Calculated properties

With SevenNet-0+D3(BJ) (machine-learned potential), we obtain for rubidium iodate (space group R3m, No. 160) a volume of 18.8 A^3/atom. Experiment gives RbIO3 (Pm-3m) a volume of 18.47 Å³/atom (diffraction).